Calculated properties

r²SCAN predicts that sillenite-type Bi$_{12}$GeO$_{20}$ has an a-axis length of 10.197 Å. When it is measured, a = 10.146 Å (cubic, 298 K).
BEEF-vdW predicts that cubic Gd$_{2}$O$_{3}$ has an a-axis length of 10.920 Å. Experimentally, it has a = 10.813 Å.
RPBE predicts that EuSe$_{2}$ [#140] has an a-axis length of 6.466 Å and a c-axis length of 7.888 Å. Experimentally, EuSe2 (I4/mcm) has a = 6.396, c = 7.859 Å (tetragonal, single crystal, 273 K, single-crystal X-ray diffraction).
HSE gives Co$_{3}$V [#194] an a-axis length of 5.248 Å and a c-axis length of 12.747 Å. In the lab, Co3V (P63/mmc) shows a = 5.032, c = 12.27 Å (diffraction).
revTPSS predicts that AuCd-type PtMo has an a-axis length of 4.462 Å, a length of lattice vector b of 2.721 Å and a c-axis length of 4.915 Å. As measured, it has a = 4.475, b = 2.729, c = 4.914 Å (on the paper's own axes).
vdW-DF2 gives Cu$_{2}$CsI$_{3}$ [#63] an a-axis length of 11.600 Å, a length of lattice vector b of 13.979 Å and a c-axis length of 5.865 Å. In the lab, it shows a = 10.505, b = 13.147, c = 6.072 Å (diffraction, on the paper's own axes).
r2SCAN+D3 gives Sn$_{2}$ZnSr$_{2}$OS$_{6}$ [#113] an a-axis length of 9.644 Å and a c-axis length of 6.325 Å. In the lab, it shows a = 9.664, c = 6.33 Å (tetragonal).
r2SCAN+rVV10 predicts that wolframite-type MoMnO$_{4}$ [#13] has an a-axis length of 4.715 Å, a length of lattice vector b of 5.691 Å, a c-axis length of 4.932 Å and an interaxial angle β of 90.54 deg.
r²SCAN gives L21 SnZrNi$_{2}$ an a-axis length of 6.264 Å. In experiments on it, a = 6.276 Å (diffraction).
MS2 gives L12 Cu$_{3}$Pt an a-axis length of 3.662 Å. When it is measured, a = 3.682 Å (ordered Cu3Au type).
BLYP gives L12 Pt$_{3}$Sc [#221] an a-axis length of 4.079 Å. Experiment gives Pt3Sc (Pm-3m) a = 3.958 Å (ordered Cu3Au type).
r2SCANh gives phenacite-type WLi$_{2}$O$_{4}$ an a-axis length of 14.306 Å and a c-axis length of 9.533 Å. Measurements on it find a = 14.376, c = 9.616 Å (powder X-ray diffraction).